With a Pourbaix diagram (r2SCAN, with tabulated energies of ions and oxides), we obtain for C4Zr5 in #166 (pH: 0) an energy above the Pourbaix hull at pH = 0 and E = 0.34 V of 3.48 eV atom⁻¹, a dissolved plus gaseous atom fraction on an O- and H-free basis (pH = 0, E = 0.34 V) of 44 % and a volume ratio of oxygen-containing solid products to the parent phase at pH 0 and 0.34 V of 1.4.